DFT results

## Pb$_{3}$GeSe$_{4}$ in No. 12
r2SCAN+rVV10 results
ΔE relative to the Pm configuration: -5.083 meV atom⁻¹

## Al$_{2}$In$_{2}$ScN$_{5}$ in No. 160
PET-OMAD-S (machine-learned potential) results
formation energy: -0.84 eV/atom

## Ga$_{3}$Ni$_{4}$Ge in No. 146
DFT (r2SCAN) results
formation energy: -0.37 eV/atom

## Au$_{3}$Co$_{2}$Ti$_{3}$ in No. 189, at 2 gigapascals
DFT (PBEsol) results
electronic density of states near the Fermi level (within about 0.2 eV): 0.757 states/eV per atom

## La$_{3}$MgO in No. 47
DFT (PBEsol) results
electronic density of states near the Fermi level (within about 0.2 eV): 1.030 states/eV per atom
G$_{VRH}$: 25.39 GPa
modulus of elasticity (Hill average): 64.48 GPa
Poisson's ratio ν$_{H}$ in the Hill approximation: 0.270
longitudinal acoustic velocity (polycrystalline average): 3.735 km s⁻¹
transverse acoustic velocity v$_{T}$ in polycrystalline form: 2.096 km s⁻¹

## PbGeSeO$_{6}$ in No. 149, uniaxial [0001] strain of -0.75%
N12 results
E(ε) − E(0): 0.429 meV atom⁻¹
σ (uniaxial, tension positive): -0.938 GPa

## Zn$_{2}$Pb$_{2}$S$_{3}$Te in No. 160
hybrid DFT (HSE06) results
formation energy: -0.54 eV/atom

## ScMoN2 in Pmm2
PET-MAD-S 1.6 (machine-learned potential) results
K$_{0}$: 239 GPa

## V$_{3}$TiTe$_{8}$ in No. 166, 120° magnetically ordered state
rVV10 results
net spin moment: 0.00 μ_B/atom

## SnPbO$_{3}$ in No. 140, (001) in-plane biaxial strain of +1.5%, no out-of-plane cell relaxation
DFT (r2SCAN) results
E(ε) − E(0): 6.278 meV atom⁻¹
half-trace of the in-plane stress tensor (compression negative): 5.146 GPa

## MoCr$_{6}$Nb in No. 123
DFT (PBEsol) results
formation energy: 0.06 eV/atom

## nickeline (NiAs)
DFT-LDA results
atomic volume: 13.6 Å^3/atom
expt.: volume 14.07 Å³/atom (diffraction)

## ZnSiO$_{3}$ in No. 38
DFT (PBEsol) results
θ$_{D}$^el: 490.7 K

## Al$_{3}$Co$_{4}$Si in No. 146
DFT (PBEsol) results
softest optical mode frequency at q = 0 (negative if unstable): 163.0 cm-1

## SnSi5C6 in R3, -2% uniaxial strain along [0001]
DFT (r2SCAN) results
avg. transverse strain ε$_{T}$: 0.207 %

## KSe3 in C2
hybrid DFT (HSE06) results
calculated electronic band gap: 2.14 eV